{"formula": "tetragonal ZnSnBi₂", "sg": "I4̄2d, tetragonal", "case": "-1.5% [001] uniaxial strain", "xc": "r2SCAN+SOC", "volume [Å³/atom]": 35}
{"formula": "monoclinic Pt₂AgAu", "sg": "P2/m, monoclinic", "case": "biaxially strained by +2% in the (001) plane", "xc": "r2SCAN", "remark": "doubtful", "energy relative to the unstrained cell [meV/atom]": 12.19}
{"formula": "monoclinic calcium tungsten oxide (CaWO₄)", "sg": "P2/c, monoclinic", "case": "biaxially strained by -0.8% in the (100) plane", "xc": "r2SCAN", "lowest optical phonon at the zone centre (negative if imaginary) [cm⁻¹]": 84.01, "mean electronic relative permittivity": 3.926, "long-wavelength refractive index (mean over directions)": 1.981, "experimental value": "unstrained CaWO4 (I41/a): electronic permittivity 3.5 (single crystal, along c), refractive index 1.92 (at 430 nm)"}
{"formula": "tetragonal WAl₄", "sg": "I4/m, tetragonal", "xc": "SOGGA", "volume [Å³/atom]": 15}
{"formula": "WP4", "sg": "C2/m", "xc": "LDA", "energy of formation [eV/atom]": -0.3}
{"formula": "trigonal BeZnSeTe", "sg": "P3m1, trigonal", "xc": "LDA", "calculated smallest direct gap [eV]": 1.339}
{"formula": "hexagonal yttrium fluoroselenide (YSeF)", "sg": "P6̄m2, hexagonal", "xc": "r2SCAN+D3(BJ)", "density [g/cm³]": 5.735, "mean distance to the nearest neighbour [Å]": 2.535, "mean distance from Y to its 3 nearest neighbours [Å]": 2.286}
{"formula": "rhombohedral Fe₃Mo₃Ge₂", "sg": "R32, rhombohedral", "xc": "HSE06", "density of states within about 0.4 eV of the Fermi level [states/eV per atom]": 0.464, "spin polarisation near the Fermi level [%]": 15.15, "largest spin moment on one atom [μB]": 3.240}
{"formula": "monoclinic ordered Mg₀.₅Hg₀.₅S", "sg": "C2/m, monoclinic", "xc": "WC", "remark": "doubtful", "hole mass (harmonic mean over directions) [m_e]": 0.661}
{"formula": "trigonal ZrMn₂O₆", "sg": "P3̄1m, trigonal", "case": "at 2.5 gigapascals", "xc": "HSE06", "remark": "not the ground state", "change in volume [%]": -1.025}
{"formula": "tetragonal Co₄Al₃Ge", "sg": "P4/mmm, tetragonal", "xc": "PBEsol", "transverse speed of sound in a polycrystal [km/s]": 3.577, "elastic Debye temperature [K]": 528.4}
{"formula": "triclinic LiS₈", "sg": "P1̄, triclinic", "case": "at 3 gigapascals", "xc": "rVV10", "remark": "without LO-TO splitting", "top optical phonon [cm-1]": 677}
{"formula": "Li2Te", "sg": "P63/mmc", "xc": "PBEsol", "lowest optical phonon at the zone centre (negative if imaginary) [cm⁻¹]": 57.64, "mean lattice thermal conductivity at 300 K [W/(m K)]": 4.620, "lattice thermal conductivity across the c axis at 300 K [W/(m K)]": 4.120, "lattice thermal conductivity along the c axis at 300 K [W/(m K)]": 5.621, "mean lattice thermal conductivity at 300 K with a single isotope of each element [W/(m K)]": 4.728}
{"formula": "cubic LiCu₃TiTe₄", "sg": "P4̄3m, cubic", "case": "biaxially strained by +3% in the (111) plane", "xc": "r2SCAN", "lattice constant a [Å]": 6.155, "density [g/cm³]": 5.394, "mean distance to the nearest neighbour [Å]": 2.622, "shortest distance from Cu to its first shell of neighbours [Å]": 2.618, "longest distance from Cu to its first shell of neighbours [Å]": 2.675, "strain normal to the (111) plane [%]": -2.732, "experimental value": "unstrained LiCu3TiTe4 (P-43m): a = 5.983 Å (single crystal, 293 K, single-crystal X-ray diffraction)"}
{"formula": "tetragonal Y₂OsAgC", "sg": "P4/mmm, tetragonal", "xc": "HISS", "elastic constant C33 [GPa]": 495.9, "elastic constant C44 [GPa]": 43.16, "Poisson's ratio (Hill average)": 0.274, "longitudinal speed of sound in a polycrystal [km/s]": 5.112, "transverse speed of sound in a polycrystal [km/s]": 2.854, "elastic Debye temperature [K]": 353.5}
{"formula": "rhombohedral ordered Si₀.₅Sn₀.₅", "sg": "R3̄m, rhombohedral", "xc": "PET-MAD-S 1.6 (machine-learned potential)", "remark": "metallic, and in good metals electrons carry most of the heat; the lattice part leaves out scattering by electrons, so may be too high", "mean lattice thermal conductivity at 300 K [W/(m K)]": 13.62, "lattice thermal conductivity across the c axis at 300 K [W/(m K)]": 15.21, "lattice thermal conductivity along the c axis at 300 K [W/(m K)]": 10.43, "mean lattice thermal conductivity at 300 K with a single isotope of each element [W/(m K)]": 14.11}
{"formula": "rhombohedral LuGaB₂O₆", "sg": "R3̄, rhombohedral", "xc": "PBEsol", "volume [Å³/atom]": 10}
{"formula": "cubic lithium cesium sulfate (CsLiSO₄)", "sg": "F4̄3m, cubic", "xc": "PBEsol", "calculated band gap [eV]": 5.4}
{"formula": "Ruddlesden–Popper Sr3Ti2O7", "sg": "I4/mmm", "xc": "MACE-MPA-0 (machine-learned potential)", "volume [Å³/atom]": 13, "experimental value": "volume 12.92 Å³/atom (diffraction)"}
{"formula": "trigonal platinum ditelluride (PtTe₂)", "sg": "P3̄m1, trigonal", "case": "biaxially strained by -0.8% in the (0001) plane", "xc": "r2SCAN", "calculated band gap [eV]": 0.0, "experimental value": "PtTe2 (1T monolayer, P-3m1): band gap 0.51 eV (monolayer, film, scanning tunneling spectroscopy)"}
{"formula": "orthorhombic ordered Hg₀.₇₅Zn₀.₂₅S₀.₅Te₀.₅", "sg": "Pmm2, orthorhombic", "xc": "PBEsol", "remark": "without LO-TO splitting", "top optical phonon [cm-1]": 252}
{"formula": "ZnAl2ZrN4", "sg": "Pm", "xc": "HSE06", "density [g/cm³]": 4.614, "mean distance to the nearest neighbour [Å]": 1.921, "lattice constant a [Å]": 5.292, "lattice constant b [Å]": 3.284, "lattice constant c [Å]": 5.521, "β of the conventional cell [°]": 90.46}
{"formula": "orthorhombic VCrPt₄", "sg": "Pmmm, orthorhombic", "xc": "HSE06", "remark": "doubtful: the cells may be in different spin or electronic states, so their differences needn't come from the stated change", "largest spin moment on one atom [μB]": 3.421}
{"formula": "Ti4WV3C4", "sg": "R3m", "xc": "AM05", "remark": "doubtful: it includes the strain energy of another functional's geometry", "energy of formation [eV/atom]": -0.5}